First-principles data

## AgAl4 (space group R-3m), -3.6% uniaxial strain along [1-100]
EAM (force field) results
average volume per atom: 17 Å³/atom

## BeCuSn2As4 (space group I-4)
GGA-PBEsol results
average volume per atom: 23 Å³/atom

## NbSnPtS$_{6}$ (space group P3m1, trigonal), under 2 GPa
r2SCAN+rVV10 results
average volume per atom: 20 Å³/atom

## Mg$_{3}$Y$_{4}$Sn (space group R-3m, rhombohedral)
MS-PBEl results
average volume per atom: 27 Å³/atom

## NaLiRaSnTe$_{4}$ (space group I-4, tetragonal)
r²SCAN results
average volume per atom: 36 Å³/atom

## Y$_{3}$Co$_{2}$Zn (space group P4/mmm, tetragonal)
GAM results
average volume per atom: 21 Å³/atom

## BaBiF$_{6}$ (space group C2/m, monoclinic)
r2SCAN+D3(BJ) results
average volume per atom: 16 Å³/atom

## ScHfIrCo (space group F-43m, cubic), biaxial ε$_{∥}$ = +1%, (110) plane
MACE-MPA-0 (machine-learned potential) results
average volume per atom: 17 Å³/atom

## RhCu$_{7}$ (space group Fm-3m, cubic), biaxial ε$_{∥}$ = +2%, (001) plane
r2SCAN+rVV10 results
average volume per atom: 12 Å³/atom

## HfCr$_{2}$N (space group Amm2, orthorhombic)
r²SCAN results
remark: doubtful
average volume per atom: 14 Å³/atom

## Ir$_{3}$RuSe$_{8}$ (space group R-3, rhombohedral)
GGA-PBEsol results
average volume per atom: 18 Å³/atom

## Nb$_{2}$MoWS$_{8}$ (space group Pmm2, orthorhombic)
r2SCAN+D3(BJ) results
average volume per atom: 19 Å³/atom

## Heusler MnCo2Si (space group Fm-3m), +2.4% biaxial strain in the (001) plane
LDA results
average volume per atom: 11 Å³/atom
experiment: unstrained MnCo2Si (Fm-3m): volume = 11.09 Å³/atom (diffraction)

## Sc$_{3}$InO (space group Pm-3m, cubic)
HSE results
average volume per atom: 17 Å³/atom

## Sc$_{2}$Cu$_{6}$Ge (space group C2/m, monoclinic), under 3 GPa
SevenNet-0 (machine-learned potential) results
average volume per atom: 14 Å³/atom

## TiTaRe$_{2}$Mo$_{2}$ (space group Imm2, orthorhombic), under 20 GPa
GGA-PBEsol results
average volume per atom: 15 Å³/atom

## Mg$_{3}$Pd$_{4}$Ga$_{2}$ (space group P-3m1, trigonal)
HSE results
average volume per atom: 16 Å³/atom

## La$_{2}$Ir$_{3}$CuGa$_{4}$ (space group P-4m2, tetragonal)
GGA-PBEsol results
average volume per atom: 18 Å³/atom

## ZrP2O6F2 (space group P-3m1)
SevenNet-0+D3(BJ) (machine-learned potential) results
average volume per atom: 14 Å³/atom

## MgSi$_{2}$ (space group P4$_{2}$/mnm, tetragonal)
r2SCAN+rVV10 results
average volume per atom: 24 Å³/atom

## KAsS$_{3}$ (space group Immm, orthorhombic)
HSE results
average volume per atom: 29 Å³/atom

## CdCuTiSe4 (space group I-4)
MACE-MPA-0 (machine-learned potential) results
remark: doubtful: it relaxed to a cell whose proportions differ from the given one's by over 8%
average volume per atom: 27 Å³/atom

## CoPt$_{6}$In (space group P4/mmm, tetragonal), biaxial ε$_{∥}$ = +1%, (001) plane
MACE-MPA-0 (machine-learned potential) results
remark: not the ground state
average volume per atom: 16 Å³/atom

## Ge$_{2}$Hg$_{2}$STe$_{3}$ (space group P4/mmm, tetragonal)
SevenNet-0 (machine-learned potential) results
average volume per atom: 27 Å³/atom

## Ag$_{4}$Tl$_{4}$S$_{6}$TeSe (space group P1, triclinic), +3.6% uniaxial deformation along [001]
SevenNet-0 (machine-learned potential) results
average volume per atom: 28 Å³/atom

## CaTcF$_{6}$ (space group P312, trigonal)
GAM results
average volume per atom: 15 Å³/atom

## Mo$_{2}$GaC MAX phase, -0.75% uniaxial deformation along [11-20]
r²SCAN results
average volume per atom: 13 Å³/atom

## PtCuF4 (space group Immm), +1.5% uniaxial strain along [100]
r²SCAN results
average volume per atom: 13 Å³/atom

## NbPt$_{6}$Ga (space group P4/mmm, tetragonal)
r²SCAN results
average volume per atom: 15 Å³/atom

## V$_{3}$Al (space group P4/mmm, tetragonal)
r2SCAN+rVV10 results
average volume per atom: 14 Å³/atom

## Sc2Fe2CoAl (space group C2/m), +1% biaxial strain in the (100) plane
GGA-PBEsol results
average volume per atom: 14 Å³/atom

## SrMnBi$_{2}$ (space group I-4m2, tetragonal)
SevenNet-l3i5 (machine-learned potential) results
average volume per atom: 30 Å³/atom
experiment: SrMnBi2 (I4/mmm): volume = 30.32 Å³/atom (diffraction)